Simulation summary

With DFT-PBE, we obtain for Ga substituting for Mg in MgVAs2 [P63/mmc] (1 in 8) a lattice parameter a of 3.523 Å, a length of lattice vector c of 13.55 Å, a ⟨d⟩ from the doped site to its 6 NNs of 2.743 Å and a per-atom volume change ΔV/V$_{0}$ of -0.179 %.
Calculations on a thin (100)-oriented layer of IrCo$_{2}$Ni (about 10 Å thick ({100} on the underlying tetragonal axes)) with DFT-PBE yield a lattice parameter a of 2.612 Å, a unit-cell parameter b of 7.139 Å, an average nearest-neighbor distance ⟨d$_{NN}$⟩ of 2.437 Å and a separation of the outermost nuclei along the surface normal of 8.817 Å.
Calculations on a Sb substitutional on Ta (SbTa) in trigonal TaSnSe$_{4}$ [P-3m1] (1 in 4) with PBE+D3(BJ) yield a lattice parameter a of 3.745 Å, a length of lattice vector c of 11.96 Å, a ⟨d⟩ from the doped site to its 6 NNs of 2.769 Å and a per-atom volume change ΔV/V$_{0}$ of 3.887 %.
Calculations on PtNi2CuAl6 [P3m1] with DFT-r2SCAN yield a lattice parameter a of 4.098 Å, a length of lattice vector c of 9.942 Å, a D$_{calc}$ of 6.176 g/cm^3, an average nearest-neighbor distance ⟨d$_{NN}$⟩ of 2.420 Å and a minimum interatomic distance of 2.378 Å.
Calculations on a Se substitutional on S (SeS) in trigonal zinc monosulfide (ZnS) [P3m1] (1 in 18) with DFT-PBE yield a lattice parameter a of 3.857 Å, a length of lattice vector c of 6.326 Å, a ⟨d⟩ from the doped site to its 4 NNs of 2.452 Å and a per-atom volume change ΔV/V$_{0}$ of 0.869 %.
Measurements on CdCl2 (R-3m) find a = 3.86, c = 17.5 Å (C19) and a density of 4.047 g/cm³ (C19). Calculations on rhombohedral cadmium dichloride (CdCl$_{2}$) [R-3m] with r²SCAN+D3(BJ) yield a lattice parameter a of 3.840 Å, a length of lattice vector c of 17.50 Å, a D$_{calc}$ of 4.086 g/cm^3, an average nearest-neighbor distance ⟨d$_{NN}$⟩ of 2.639 Å and a mean interlayer distance of 5.833 Å.
In experiments on AgSbTe2 (R-3m), a = 4.295, c = 21.073 Å (neutron powder diffraction). In experiments on AgSbTe2 (Fm-3m), the density is 7.12 g/cm³ (composition may be Ag19Sb29Te52). With DFT-PBE, we obtain for rhombohedral silver antimony ditelluride (AgSbTe$_{2}$) [R-3m] a lattice parameter a of 4.358 Å, a length of lattice vector c of 20.88 Å, a D$_{calc}$ of 7.035 g/cm^3, an average nearest-neighbor distance ⟨d$_{NN}$⟩ of 3.034 Å and a minimum interatomic distance of 3.009 Å.
Calculations on an Ag substitutional on Zn (AgZn) in C15 MgZn$_{2}$ (1 in 16) with DFT-PBE yield a lattice parameter a of 7.403 Å, a ⟨d⟩ from the doped site to its 6 NNs of 2.670 Å and a per-atom volume change ΔV/V$_{0}$ of 0.757 %.
Calculations on a Cu substitutional on Ni (CuNi) in ε-FeSi-type nickel monosilicide (6.25% Cu) with DFT-r2SCAN yield a lattice parameter a of 4.480 Å, a ⟨d⟩ from the doped site to its 7 NNs of 2.450 Å and a per-atom volume change ΔV/V$_{0}$ of 0.942 %.
Calculations on cubic Na$_{3}$LiI$_{4}$ [P-43m] with DFT-PBEsol yield a lattice parameter a of 6.876 Å.
With DFT-PBEsol, we obtain for a (100) film of RuB2 (about 7 Å thick) a lattice parameter a of 4.024 Å, a unit-cell parameter b of 4.625 Å, an average nearest-neighbor distance ⟨d$_{NN}$⟩ of 1.881 Å and a separation of the outermost nuclei along the surface normal of 5.552 Å.
Calculations on a Ge substitutional on Si (GeSi) (site 1 of 2) in tetragonal ScSi$_{2}$TaO$_{8}$ [I-4m2] (1 in 6) with DFT-r2SCAN yield a lattice parameter a of 6.513 Å, a length of lattice vector c of 5.966 Å, a ⟨d⟩ from the doped site to its 4 NNs of 1.725 Å and a per-atom volume change ΔV/V$_{0}$ of 1.429 %.